DFT results

r²SCAN gives Sn2Cd2SbP3 in No. 5 a computed energy gap of 0.43 eV.
PBE0 predicts that Zr7Hf8AuO32 in No. 1 has a computed energy gap of 2.86 eV.
r²SCAN predicts that TiO5S in No. 62 has a computed energy gap of 2.60 eV.
HSE gives MoTiS3 in No. 11 a computed energy gap of 0.00 eV.
In experiments on TaYO4 (C2/c), the band gap is 5.0 eV (transmittance). DD-r²SCANH with spin-orbit coupling gives M-type TaYO4 a computed energy gap of 6.67 eV.
In the lab, Te (P3121) shows a band gap of 0.34 eV (direct). HSE predicts that trigonal Te in P3121 has a computed energy gap of 0.60 eV.
Experiment gives SiTe (amorphous) an optical gap of 1.24 eV (mobility edge to mobility edge transition, pump-probe reflectivity). r²SCAN+rVV10 gives SiTe in No. 36 a computed energy gap of 0.66 eV.
HSE gives AlCd2AgS4 in No. 121 a computed energy gap of 2.52 eV.